Calculated properties

Formula & Symmetry & System & Method & Volume [Å³/atom] & measured \\
\hline
monoclinic SbSe2 & #12 & -2% equibiaxial strain in (001) & PET-OMAD-S+D3(BJ) (machine-learned potential) & 24 & - \\
trigonal Ca2Al2Te5 & #164 & - & PBEsol+D3(BJ) & 30 & - \\
Al5SiS4 & I4/m & - & PBEsol & 17 & - \\
orthorhombic CdZr3Se & #63 & - & r²SCAN+D3(BJ)-ATM & 22 & - \\
InAl4P4Sb & R3m & - & r2SCAN & 23 & - \\
cubic Co2NiAl & #225 & - & BEEF-vdW & 11 & - \\
tetragonal Ti2ZnGa & #123 & +1.2% equibiaxial strain in (001) & r2SCAN & 15 & - \\
orthorhombic Cr2B & #70 & [100] axis strained uniaxially by +4.5% & PBEsol & 9 & unstrained Cr2B (I4/mcm): volume = 9.67 Å³/atom (diffraction) \\
thortveitite-type Mg2As2O7 & - & - & r²SCAN+rVV10 & 12 & volume = 11.77 Å³/atom (diffraction) \\
tetragonal B4P3As & #121 & [001] axis strained uniaxially by -1% & GFN1-xTB (tight binding) & 12 & - \\
AlB2N3 & Cm & at 3 GPa & rev-vdW-DF2 & 9 & - \\
CH4N2S & P21/c & at 8 GPa & PET-MAD-S 1.6+D3(BJ) (machine-learned potential) & 9 & CH4N2S (P21/c) at ambient pressure: volume = 11.88 Å³/atom (diffraction) \\
Co2PtNi2Al5 & Amm2 & - & PET-OMat-S (machine-learned potential) & 12 & - \\
monoclinic Ti5Co2 & #15 & [010] axis strained uniaxially by -1% & r2SCAN & 15 & - \\
monoclinic Zr4Ir4Si3Ge & #6 & - & r²SCAN+rVV10 & 16 & - \\
orthorhombic CS2 & #60 & at 0.5 GPa & r²SCAN+D3(BJ) & 25 & - \\